Calculations on rhombohedral RbTe$_{2}$Y in R3m with DFT-PBEsol yield a static dielectric constant of 13.1.
With DFT-PBEsol, we obtain for orthorhombic Cu$_{2}$O$_{3}$Sr in Pmmn a density of states within about 0.4 eV of the Fermi level of 0.301 states/eV per atom.
Calculations on rhombohedral Cs$_{3}$CuRb$_{2}$Sb$_{2}$ in R$\bar{3}$m with N12 yield a calculated smallest direct gap of 0.952 eV.
With DFT-HSE06, we obtain for VFe4AlSi2 in R-3m (-2.25% biaxial strain in the (10-10) plane) a calculated band gap of 1.39 eV.
With BEEF-vdW, we obtain for rhombohedral BiFe$_{2}$LaO$_{6}$ in R32 a formation energy of -1.82 eV per atom.
Calculations on tetragonal Ga$_{3}$PtSr in I4mm with DFT-r2SCAN yield a density of 7.978 g/cm³, a mean distance to the nearest neighbour of 2.667 Å, a lattice constant a of 4.389 Å, a lattice constant c of 10.63 Å and a mean distance from the Sr site to its 16 nearest neighbours of 3.397 Å.
With DFT-r2SCAN, we obtain for trigonal Mg$_{5}$S$_{2}$Te$_{4}$Zn in P3m1 (biaxial ε$_{∥}$ = +2.4%, (0001) plane) (remark: without LO-TO splitting) a highest zone-center phonon of 369 cm⁻¹.
Calculations on monoclinic WO3 in P21/c (-1% uniaxial strain along [100]) with DFT-HSE06 yield a volume of 13.8 Å³ per atom. In experiments on unstrained WO3 (P21/c), the volume is 13.24 Å³/atom (diffraction).